First-principles data

HSE06 gives LiBi3O4Cl2 (Amm2) a calculated band gap Eg of 3.6 eV.
HSE06 gives NaLiMg2N2 (P21/m) a calculated band gap Eg of 1.9 eV.
r2SCAN+U gives Ba4Fe3O10 (Cmce) a calculated band gap Eg of 0.0 eV.
HSE06 predicts that Bi2Zn3Te6 (P31m) has a calculated band gap Eg of 1.7 eV.
HSE06 gives SbI3Br2Cl6 (P-1) a calculated band gap Eg of 2.2 eV.
r2SCAN predicts that Nb2O5 (niobium pentoxide) (Cmm2) has a calculated band gap Eg of 2.5 eV. Experiment gives Nb2O5 (phase not stated) a band gap of 3.4 eV (n-type).
PBE gives ReB2-type tungsten diboride (P63/mmc) (treated as non-magnetic) a calculated band gap Eg of 0.0 eV.
HSE06 gives YbF2 (Fm-3m) a calculated band gap Eg of 2.0 eV.
DD-r2SCANH with spin-orbit coupling predicts that sulvanite-type copper tantalum selenide (P-43m) has a calculated band gap Eg of 2.6 eV. As measured, it has a band gap of 2.36 eV (powder, optical measurement).
r2SCAN+U+rVV10 predicts that Sr2VO3Cl (Pmmn) has a calculated band gap Eg of 1.2 eV.
HSE06 gives TlSrTaO4 (Cmcm) a calculated band gap Eg of 3.6 eV.
LDA gives CeIr2Ge2 (P4/nmm) a calculated band gap Eg of 0.0 eV.
HSE06 predicts that SrCuCrS3 (Cmcm) has a calculated band gap Eg of 0.9 eV.
HSE06 predicts that Na4Ag6Hg2S7 (Fmm2) has a calculated band gap Eg of 1.7 eV.
r2SCAN+rVV10 gives Ag3I2Br (P-3m1) a calculated band gap Eg of 1.3 eV.
rev-vdW-DF2 predicts that S3O4Cl4 (P1) has a calculated band gap Eg of 2.4 eV.
HSE06 gives Tl2SnTe2 (Cm) a calculated band gap Eg of 0.7 eV.
HSE06 gives Ca2BN2(N3) (R-3m) a calculated band gap Eg of 3.9 eV.
HSE06 gives TlCu3S2 (P63/mmc) a calculated band gap Eg of 1.7 eV.
r2SCANh predicts that Mg5SeS4 (R-3m) has a calculated band gap Eg of 3.2 eV.
r2SCAN predicts that Hf3Cu10Al3 (Pm-3m) has a calculated band gap Eg of 0.0 eV.
HSE06 predicts that GaTeBr (P-3m1) has a calculated band gap Eg of 2.3 eV.
r2SCAN+rVV10 predicts that Si4BiAs5 (P-3m1) has a calculated band gap Eg of 0.3 eV.
r2SCANh gives PbLaO2Cl (P4/nmm) a calculated band gap Eg of 3.5 eV.
HSE06 gives SrO (strontium oxide) (R3m) a calculated band gap Eg of 3.9 eV. In experiments on SrO (Fm-3m), the band gap is 6.0 eV.
HSE06 predicts that Ba3P4 (Fdd2) has a calculated band gap Eg of 1.1 eV.
HSE06 gives CuNi2(HPO4)2(OH)2 (P21/c) a calculated band gap Eg of 4.0 eV.
HSE06 predicts that NaYF4 (sodium yttrium fluoride) (I41/amd) has a calculated band gap Eg of 9.3 eV.
an optimally tuned hybrid with spin-orbit coupling predicts that LiInS2 (lithium thioindate) (Cm) has a calculated band gap Eg of 3.5 eV. Measurements on LiInS2 (Pna21) find a band gap of 3.56 eV (298 K).
PBE predicts that K2NaCuGe4 (Pmmn) has a calculated band gap Eg of 0.3 eV.
HSE06 predicts that CsSrBr3 (cesium strontium bromide) (Cmcm) has a calculated band gap Eg of 5.8 eV.
HSE06 predicts that TlI (Cmcm) has a calculated band gap Eg of 2.7 eV. Experimentally, it has a band gap of 2.79 eV.